{"formula": "Ag2Al3LiO6", "sg": "C2/m, monoclinic", "case": "constrained to the LiAg2Ga3O6 lattice", "xc": "mTASK", "calculated band gap Eg [eV]": 2.96}
{"formula": "O4PtSe", "sg": "I-4, tetragonal", "case": "constrained to the PtSO4 lattice", "xc": "HSE", "calculated band gap Eg [eV]": 2.92}
{"formula": "Sn2Cu", "sg": "I4/mcm", "xc": "optB86b-vdW", "calculated band gap Eg [eV]": 0.00}
{"formula": "SrPt2ZnAl", "sg": "I-4m2", "xc": "HSE03", "calculated band gap Eg [eV]": 0.00}
{"formula": "AgAsSr2", "sg": "R-3m, rhombohedral", "case": "constrained to the Sr2AgP lattice", "xc": "HSE", "calculated band gap Eg [eV]": 0.74}
{"formula": "Na3SeH", "sg": "Pm-3m", "xc": "rSCAN", "calculated band gap Eg [eV]": 3.52}
{"formula": "AuCuHfPt", "sg": "I-4m2, tetragonal", "xc": "MVS", "calculated band gap Eg [eV]": 0.00}
{"formula": "LaLuCu2O2Te2", "sg": "P4mm", "xc": "GGA-PBEsol", "calculated band gap Eg [eV]": 1.17}
{"formula": "HgIn4Sb4S", "sg": "R3m", "xc": "optB88-vdW", "calculated band gap Eg [eV]": 0.00}
{"formula": "As2Ga3Sb", "sg": "P3m1, trigonal", "xc": "WC", "calculated band gap Eg [eV]": 0.00}
{"formula": "skippenite (Bi2Se2Te)", "sg": "R-3m", "case": "+1.5% biaxial strain in the (0001) plane", "lab value": "unstrained Bi2Se2Te (alloy, R-3m): band gap 0.25 eV (ARPES at 10-80 K)", "xc": "DD-r2SCANH", "calculated band gap Eg [eV]": 1.10}
{"formula": "AlNbO4", "sg": "Pnc2, orthorhombic", "xc": "HSE", "calculated band gap Eg [eV]": 4.78}
{"formula": "Mg2Pb2S5Sn", "sg": "R3m, rhombohedral", "case": "at 3 GPa", "xc": "HSE", "calculated band gap Eg [eV]": 0.55}
{"formula": "AlBP2", "sg": "P3m1, trigonal", "xc": "HSE", "calculated band gap Eg [eV]": 1.20}
{"formula": "Ba2Zn", "sg": "I4/mmm, tetragonal", "xc": "TPSS", "calculated band gap Eg [eV]": 0.00}
{"formula": "N3YZn3", "sg": "P63/mmc, hexagonal", "xc": "HSE", "calculated band gap Eg [eV]": 1.82}